First-principles data

Formula	Space group	System	Functional	Remark	Mean atomic volume [A^3/atom]	measured
FeSr<sub>2</sub>BaO<sub>5</sub>	Immm	AFM, alternating (110) planes	r²SCAN	doubtful	14.7	-
CuYO<sub>3</sub>	R-3c	biaxial ε<sub>∥</sub> = +1.6%, (0001) plane	HSE	-	10.8	-
C<sub>28</sub>H<sub>20</sub>F<sub>4</sub>N<sub>6</sub>	P2<sub>1</sub>/m	under 3 GPa pressure	HSE06+D3(BJ)	-	8.6	C28H20F4N6 (P21/m) at ambient pressure: volume 10.41 Å³/atom (300 K, diffraction)
MoNiCl<sub>6</sub>	R-3	-	r²SCAN	-	21.3	-
FeUAs<sub>2</sub>	P4/nmm	uniaxial strain ∥ [100]: +1%	r²SCAN	doubtful	17.7	-
Ag<sub>2</sub>GeS<sub>3</sub>	Cc	biaxial ε<sub>∥</sub> = +3%, (001) plane	r²SCAN	-	22.8	unstrained Ag2GeS3 (Cmc21): volume 22.06 Å³/atom (diffraction)
AlTaN2O	P4mm	at 10 GPa	HSE12s+SOC	-	12.6	-
ScIn<sub>2</sub>B<sub>2</sub>N<sub>5</sub>	R3m	-	PET-OMat-S (machine-learned potential)	-	11.6	-
K4LiCuAsP	Cm	-	PET-OMAD-S (machine-learned potential)	-	27.3	-
Sc<sub>4</sub>SiGeTe<sub>2</sub>	P2/m	-	r2SCAN-L	-	23.1	-
Ni<sub>15</sub>CoFe<sub>4</sub>	P4/mmm	under 3 GPa pressure	EAM (force field)	-	10.9	-
AlCdCsP<sub>2</sub>	C2/m	-	r²SCAN	-	28.4	-
MgCaS<sub>2</sub>	Pmmn	-	DFT-LDA	-	20.4	-
BiCoTi	F-43m	-	PET-OMat-S (machine-learned potential)	-	18.3	-
HfLa<sub>2</sub>N<sub>2</sub>S<sub>2</sub>	I4/mmm	-	GGA-PBEsol	-	18.3	-
POF	P2<sub>1</sub>	uniaxial strain ∥ [001]: +3.6%	rVV10	-	16.1	-
Sn<sub>4</sub>Zn<sub>2</sub>Ba<sub>3</sub>	C2/m	biaxial ε<sub>∥</sub> = +2%, (001) plane	r²SCAN	-	33.9	-
fcc iridium	-	biaxial ε<sub>∥</sub> = -1.5%, (110) plane	DFT-LDA	-	13.5	unstrained Ir (Fm-3m): volume 14.15 Å³/atom (diffraction)
GaAlCa<sub>2</sub>N<sub>2</sub>	Pmma	-	PET-MAD-S 1.6 (machine-learned potential)	-	15.9	-
AgI<sub>3</sub>	R-3m	under 6 GPa pressure	PET-OMAD-S+D3(BJ) (machine-learned potential)	-	29.5	-
Rh<sub>2</sub>NiHf<sub>3</sub>	P4/mmm	-	GGA-PBEsol	-	16.4	-
Pt<sub>5</sub>Mn<sub>3</sub>	P2/m	biaxial ε<sub>∥</sub> = +0.5%, (001) plane	GGA-PBEsol	-	14.3	-
NiCo<sub>2</sub>	C2/m	-	r²SCAN	-	10.7	-
AlK<sub>2</sub>F<sub>6</sub>	P-3m1	under 5 GPa pressure	GGA-PBEsol	-	12.3	-
Co<sub>6</sub>MgAs<sub>4</sub>	P-6m2	-	BEEF-vdW	-	13.1	-
Au<sub>3</sub>PdNi<sub>8</sub>	P-6m2	-	EAM (force field)	-	13.1	-
MoZrHf<sub>2</sub>N<sub>2</sub>	Amm2	-	HSE	-	14.5	-
AgAlKFrCl<sub>6</sub>	F-43m	-	GGA-PBEsol	-	25.4	-
Hf<sub>3</sub>Ba<sub>4</sub>S<sub>10</sub>	I4/mmm	-	GGA-PBEsol	-	25.1	-
PdTl<sub>2</sub>Se<sub>2</sub>	Immm	-	GGA-PBEsol	-	25.1	-
MoOBr4	I4	-	DFT-LDA	-	22.5	-
Zn<sub>4</sub>CoMgO<sub>6</sub>	P3	-	SevenNet-l3i5 (machine-learned potential)	-	12.4	-